In the lab, GeSe (Pnma) shows an electron affinity of 4.27 eV (ionisation energy less the band gap). Within rev-vdW-DF2, a two-dimensional (2D) nanosheet of orthorhombic GeSe (2-layer slab) is found to have a conduction band minimum below the vacuum level of 3.70 eV.

Within DFT-PBE, the (001) surface of cerussite (PbCO3) (space group Pnma) (4.3 Å film) is found to have a conduction band minimum below the vacuum level of 2.45 eV.

When GaAs (cubic, F-43m) is measured, the electron affinity is 4.07 eV. The (112̄0) facet of wurtzite GaAs (space group P6₃mc) (thickness t = 6.0 Å) was studied in HSE06@PBE, where its conduction band minimum below the vacuum level equals 4.25 eV.

Within DFT-r2SCAN, the (112̄0) facet of CuPt-type InAlP₂ (thickness t = 4.0 Å) is found to have a conduction band minimum below the vacuum level of 3.61 eV.

Within HSEsol, a (100) film of KAlF4 (about 7 Å thick (on the ordered crystal's own axes), with Cl for the outermost F) is found to have a conduction band minimum below the vacuum level of 2.26 eV.

In the lab, WS2 (R3m) shows an electron affinity of 3.62 eV (film, 1 layer, inverse photoemission with UPS). Within rev-vdW-DF2, a two-dimensional (2D) nanosheet of 2H-WS₂ (4-layer slab) is found to have a conduction band minimum below the vacuum level of 4.26 eV.

The (010) surface of In3Ga2P3As2 (space group Imm2) (8.1 Å film) was studied in DFT-r2SCAN, where its conduction band minimum below the vacuum level equals 4.00 eV.

The (010) surface of HfZrO4 (space group Cmmm) (13.8 Å film) was studied in DFT-PBE, where its conduction band minimum below the vacuum level equals 3.87 eV.